Computed values

Formula, Symmetry, System, experimental value, Functional, Remark, Result
Ta2W, P4/mmm, -, -, DFT-HSE06, -, "near-Fermi-level density of states (DOS, window half-width ≈ 0.4 eV) 0.761 states/eV per atom"
Sc3BiSbTe, P2/c, 2 + 2 superlattice, -, DFT-r2SCAN, -, "near-Fermi-level density of states (DOS, window half-width ≈ 0.4 eV) 0.437 states/eV per atom"
KRbTiCl5, Pmmm, 1 + 1 superlattice, -, DFT-r2SCAN, -, "near-Fermi-level density of states (DOS, window half-width ≈ 0.4 eV) 0.267 states/eV per atom; spin polarisation of the electronic states near the Fermi level 99.99 %; largest local spin magnetic moment μ_spin 0.872 μB"
TaNb2Mo3, Cmmm, -, -, OFR2, doubtful: it includes the strain energy of another functional's geometry, ΔHf -0.1 eV/atom
Mg2Pd3Au3, P21/m, 2 + 2 superlattice, -, EAM (force field), -, volume 17 A^3/atom
Ba2CuZn4Ge3, P-4m2, -, -, DFT-HSE06, -, calculated band gap Eg 0.0 eV
Zn3Ir3Co2, Pmmm, 1 + 1 superlattice, -, MACE-MPA-0 (machine-learned potential), -, volume 13 A^3/atom
1T-PtSe2, P-3m1, -, "PtSe2 (layered, P-3m1): C33 31.8 GPa (film, low-frequency Raman and coherent phonon spectroscopy)", r2SCAN+D3(BJ), -, elastic modulus C33 22.36 GPa; elastic modulus C44 27.14 GPa; νH 0.224